Benchmark for C12H8N4Nd2O14 (C2/c)

### Volume
| source | value | notes |
|---|---|---|
| r2SCAN+rVV10 | 11.49 Å³/atom | calculated |
| measured | 11.82 Å³/atom | 173 K, diffraction |